Computed values

Compound; Space group; System; Method; Remark; Result; lab value
CuGaSSe; Cc, no. 9; +2.4% biaxial strain in the (100) plane; PET-MAD-S 1.6 (machine-learned potential); -; volume 20.8 Å³ per atom; -
BaYCuCoO5; P4mm, no. 99; +2% uniaxial strain along [100]; DFT-PBEsol; -; theoretical band gap 0.00 eV; -
Fe7Co6Ni; P2/m, no. 10; -0.5% biaxial strain in the (001) plane; MEAM (force field); -; volume 11.6 Å³ per atom; -
TlBiS2; R-3m; -; RPBE; -; electron effective mass 0.20 electron masses; -
MgCoVO4; Pnma, no. 62; -; DFT-r2SCAN; -; magnetic moment 0.00 μB per atom; -
HfNbZrTiO8; I-4, no. 82; +3.6% biaxial strain in the (001) plane; DFT-PBE; -; strain normal to the (001) plane -2.314 %; -
In2Ga2S3Se; P3m1; -; PET-MAD-S 1.6+D3(BJ) (machine-learned potential); without LO-TO splitting; highest zone-center phonon 332 cm⁻¹; -
BiSbSeTe2; -; sheet; DFT-PBEsol; doubtful; ionization energy 5.13 eV; -
Mg2CdSn5O8; Pm; -; HSEsol; -; theoretical smallest direct gap 1.645 eV; -
Ge2Si; C2/m, no. 12; -0.5% biaxial strain in the (001) plane; Tersoff (force field); without LO-TO splitting; highest zone-center phonon 504 cm⁻¹; -
TiTaCo6; P4/mmm; +3% uniaxial strain along [100]; SCAN; -; theoretical band gap 0.00 eV; -
Au3AgSn4; P2/m, no. 10; -; DFT-PBE; -; volume 23.9 Å³ per atom; -
Cd2TeSe; P-4m2, no. 115; -1.5% biaxial strain in the (001) plane; DFT-PBE; -; "energy relative to the unstrained cell 2.048 meV/atom; mean in-plane stress, positive in tension -0.636 GPa"; -
BaSr3F8; Pm-3m, no. 221; -; PET-MAD-S 1.6 (machine-learned potential); without LO-TO splitting; highest zone-center phonon 354 cm⁻¹; -
InSb3Se3Te3; Cm; on the lattice of BiSb3Se3Te3; PBE+D3(BJ); -; theoretical band gap 0.17 eV; -
W2Mo2Ru3Rh; Pm, no. 6; -; DFT-PBEsol; -; formation energy 0.03 eV per atom; -
IrCoCu2Al4; Cmm2; +0.75% uniaxial strain along [010]; DFT-PBE; -; "density of states within about 0.2 eV of the Fermi level 0.092 states/eV per atom; energy relative to the unstrained cell 0.599 meV/atom; uniaxial stress, positive in tension 1.938 GPa"; -
AgBr; Fm-3m, no. 225; on the lattice of AgCl; r²SCAN+D3(BJ); without LO-TO splitting; highest zone-center phonon 134 cm⁻¹; unstrained AgBr (Fm-3m): highest zone-centre phonon 79 cm⁻¹ (290 K, far-infrared reflection)
Co2NiSi6; P-3m1, no. 164; -; DFT-PBE; -; density of states within about 0.2 eV of the Fermi level 0.220 states/eV per atom; -
GeSi3C3Sn; C2, no. 5; +3% biaxial strain in the (001) plane; PBEsol0; -; theoretical smallest direct gap 1.740 eV; -
NbCoCu; Imma, no. 74; -; PET-OMat-S (machine-learned potential); without LO-TO splitting; highest zone-center phonon 367 cm⁻¹; -
Na4Au3; Cmmm; -0.5% biaxial strain in the (001) plane; revPBE; -; density of states within about 0.2 eV of the Fermi level 0.249 states/eV per atom; -
WNbAlC; P-3m1, no. 164; -; PET-OMat-S (machine-learned potential); -; "elastic constant C44 122.4 GPa; Poisson's ratio (Hill average) 0.265; longitudinal speed of sound in a polycrystal 5.851 km/s; transverse speed of sound in a polycrystal 3.309 km/s; elastic Debye temperature 452.7 K"; -
TaWMo; Fmm2, no. 42; +0.8% biaxial strain in the (001) plane; DFT (LDA); -; "lattice constant a 3.188 Å; lattice constant b 4.546 Å; lattice constant c 13.26 Å; density 15.93 g/cm³; mean distance to the nearest neighbour 2.697 Å; shortest distance from W to its first shell of neighbours 2.673 Å"; -